Calculated properties

LaAlTe2 (Pm), uniaxially strained by -2.4% along [001]; PET-OMat-S (machine-learned potential); volume per atom 29.2 Å³ per atom
CoFBr (P2_1/m), at the lattice parameters of CoFCl; hybrid DFT (HSE06); calculated band gap Eg 3.13 eV
NbMoAg2Al4 (P-4m2); DFT (r2SCAN); volumetric mass density 6.649 g/cm3; mean NN distance 2.651 Å; cell parameter a 3.750 Å; c lattice constant 9.104 Å; mean distance between the silver site and the 12 closest atoms 2.850 Å
Rb2AgAsF6 (Fm-3m); N12; minimum optical phonon frequency ω_min at the Γ point (imaginary modes negative) -45.58 cm⁻¹; ε∞ (isotropic average) 2.773; n∞ (orientational average) 1.665; birefringence Δn (ne − no) 0.000
Y3SbTe2 (Immm); DFT (LDA); density of states N(E) averaged over approximately EF ± 0.2 eV 0.455 states/eV per atom
K2TeCl4 (I4/mmm); DFT-PBEsol; volume per atom 30.6 Å³ per atom
Ir2Ni4In2BC (I4/mmm); SevenNet-l3i5 (machine-learned potential); ΔHf -0.07 eV per atom
CaSnO3 (R-3), +2% biaxial strain parallel to (0001); DFT (r2SCAN); strain energy 10.14 meV/atom; mean in-plane stress (negative in compression) 5.988 GPa
Ta2VCo2Ru (C2/m); MACE-MPA-0 (machine-learned potential); ΔHf -0.28 eV per atom
alpha-BeO, +3.6% strain along [1-100], no Poisson relaxation; TASK; calculated band gap Eg 9.47 eV; vs measured: unstrained BeO (P63mc): band gap = 10.6 eV
CoMoN2 (P6_3/mmc), at the lattice parameters of CdMoN2; DFT (r2SCAN); minimum optical phonon frequency ω_min at the Γ point (imaginary modes negative) -59.83 cm⁻¹
La4Zn4Ge2InSn (Imm2); DFT-PBEsol; density of states N(E) averaged over approximately EF ± 0.4 eV 0.737 states/eV per atom; max. Γ phonon freq. (computed cell) 235.2 cm⁻¹
M-type LuTaO4 (C2/c), -2.4% biaxial strain parallel to (001); DFT (r2SCAN); minimum optical phonon frequency ω_min at the Γ point (imaginary modes negative) 115.1 cm⁻¹; ε∞ (isotropic average) 4.478; n∞ (orientational average) 2.116; vs measured: unstrained LuTaO4 (M'-type fergusonite, P2/a, P2/c): electronic permittivity = 4.18 (ceramic, 300 K, infrared reflectivity fit)
Ba3MgO (Pm-3m), +1% biaxial strain in the (001) plane; SCAN; density of states N(E) averaged over approximately EF ± 0.2 eV 0.895 states/eV per atom; strain energy 0.103 meV/atom; mean in-plane stress (negative in compression) 0.159 GPa
Ca2CuO2Cl (R-3m); DFT-PBEsol (remark: without LO-TO splitting); ω_max(Γ) 646 cm⁻¹
MgZnSe2 (R3m), (0001) in-plane biaxial strain of -3.6%, no out-of-plane cell relaxation; DFT (r2SCAN); strain energy 28.69 meV/atom; mean in-plane stress (negative in compression) -5.574 GPa
TiNb2Ga (P4_2/mmc), at the lattice parameters of TiNb2Sn; optB88-vdW; density of states N(E) averaged over approximately EF ± 0.2 eV 1.517 states/eV per atom
SnCd3Se2Te2 (R3m), at the lattice parameters of SnGe3Se2Te2; hybrid DFT (HSE06); density of states N(E) averaged over approximately EF ± 0.2 eV 0.119 states/eV per atom
InSn (P-6m2); hybrid DFT (HSE06); calculated band gap Eg 0.00 eV; vs measured: InSn (phase not stated): band gap = 0 eV (a metal, no gap)
Sn2Se3 (C2/m); rVV10; volume per atom 27.2 Å³ per atom
K2HSI (P2_1/m); DFT (LDA); hole conductivity effective mass (directional harmonic mean) 0.999 m₀
B3P2Sb (P3m1); DFT-PBEsol (remark: without LO-TO splitting); ω_max(Γ) 794 cm⁻¹
MgInAlTe4 (I-4), +2% strain along [100], no Poisson relaxation; DFT-PBEsol; static k value 11.0
La4CSeS2 (P2/m); PET-MAD-S 1.6 (machine-learned potential); ΔHf -1.87 eV per atom
BeAg2PbTe3Se (P1); DFT-PBEsol (remark: without LO-TO splitting); ω_max(Γ) 476 cm⁻¹
Na2RaSnSe4 (I-42m); hybrid DFT (HSE06); calculated band gap Eg 2.76 eV
Hf2Ge (I4/mcm), -2% biaxial strain parallel to (001); DFT (LDA); density of states N(E) averaged over approximately EF ± 0.2 eV 0.461 states/eV per atom
NiAs-type MgSe, (0001) in-plane biaxial strain of +3%, no out-of-plane cell relaxation; HLE17; calculated band gap Eg 2.62 eV; vs measured: unstrained MgSe (zinc blende, F-43m): band gap = 4.05 eV (300 K)
Nb5WC3N3 (P3m1); MS0; ΔHf -0.67 eV per atom
MgZnS2 (Pna2_1), -0.5% biaxial strain parallel to (001); DFT-PBEsol; strain energy 0.380 meV/atom; mean in-plane stress (negative in compression) -0.587 GPa
CuAl2S3Br (Cm); DD-PBE0; calculated band gap Eg 3.48 eV
Li2AlGaI8 (C2); MVS; calculated band gap Eg 3.73 eV